With DFT (r2SCAN), we obtain for Ti8Pt3Ag intermetallic in P4/mmm a states at the Fermi level per eV per atom of its element (Ti 3d) of 0.53, a states at the Fermi level per eV per atom of its element (Pt 5d) of 0.23 and a states at the Fermi level per eV per atom of its element (Ag 4d) of 0.059.

Calculations on Sr2Fe2F10·H2O in Cmce with r2SCAN+U yield a hole mass (along b) of 8.4 m_e and a hole mass (along a) of 25 m_e.

With DFT (r2SCAN), we obtain for Rb2Li4Gd4S9 in C2/m an electron mass (along b) of 0.41 m_e and an electron mass (along a) of 1.4 m_e.

With DFT (r2SCAN), we obtain for Sc5Pd4Ag intermetallic in P4/mmm a volume of 18.3 Å³ per atom.

Calculations on La3Au2In4 in C2/m with DFT (r2SCAN) yield a formation energy of -0.79 eV per atom.

With r2SCAN+U, we obtain for CaFeGaO4 (calcium iron gallium oxide) in Cmcm a largest spin moment within a sphere of 3.78 μB.

With r2SCAN+U, we obtain for RbCeMgBr6 in P-31c a volume of 38.4 Å³ per atom.

Calculations on Ti2GeN in P63/mmc with DFT (r2SCAN) yield a field gradient Vzz (Ti) of 0.39 ×10²¹ V/m², a field gradient's asymmetry (Ti) of 0.00, a quadrupole coupling size (Ti) of 2.36 MHz, a highest NQR line (Ti) of 0.505 MHz, a field gradient Vzz (Ge) of -19.4 ×10²¹ V/m² and a field gradient's asymmetry (Ge) of 0.00.

With hybrid DFT (HSE06), we obtain for SrCa2SiO in P4/mmm a calculated least direct gap of 0.15 eV, a calculated band gap with spin-orbit coupling of 0.12 eV and a calculated least direct gap with spin-orbit coupling of 0.12 eV.

With DFT (r2SCAN), we obtain for NbIrSi (niobium iridium silicide) in Pnma a nearest neighbours (Ir–Si) of 2.40 Å and a nearest neighbours (Nb–Si) of 2.68 Å.

Calculations on C6H12PN3S in R3m with r2SCAN+rVV10 yield a field gradient Vzz (P) of 1.10 ×10²¹ V/m², a field gradient's asymmetry (P) of 0.00, a field gradient Vzz (N) of -10.6 ×10²¹ V/m², a field gradient's asymmetry (N) of 0.16, a quadrupole coupling size (N) of 5.26 MHz and a highest NQR line (N) of 4.15 MHz.

With DFT (r2SCAN), we obtain for RhPdAgSn in F-43m a states at the Fermi level per eV per atom of its element (Rh 4d) of 1.00, a states at the Fermi level per eV per atom of its element (Pd 4d) of 0.36, a states at the Fermi level per eV per atom of its element (Ag 4d) of 0.062, a states at the Fermi level per eV per atom of its element (Sn 5s) of 0.051 and a states at the Fermi level per eV per atom of its element (Sn 5p) of 0.50.

With DFT (r2SCAN), we obtain for BaAu4In2Al intermetallic in R-3m a wavelength (dip in reflectance) of 620 nm and a reflectance (dip in reflectance) of 64 %.

Calculations on VRu6Si5 (vanadium ruthenium silicide) in Cmmm with DFT (r2SCAN) yield a nearest neighbours (Ru–Si) of 2.50 Å and a nearest neighbours (V–Ru) of 2.55 Å.

With hybrid DFT (HSE06), we obtain for Pb3Sb8S15 in C2/c a calculated least direct gap of 2.26 eV, a calculated band gap with spin-orbit coupling of 2.12 eV and a calculated least direct gap with spin-orbit coupling of 2.12 eV. In experiments on it, the band gap is 1.6 eV (fülöppite) and the band gap is 1.63 eV (powder, diffuse reflectance absorption edge).

Calculations on C18H32O22Y2 in P-1 with r2SCAN+rVV10 yield an elastic constant (C45) of -5.6 GPa, an elastic constant (C46) of -3.3 GPa and an elastic constant (C56) of 6.0 GPa.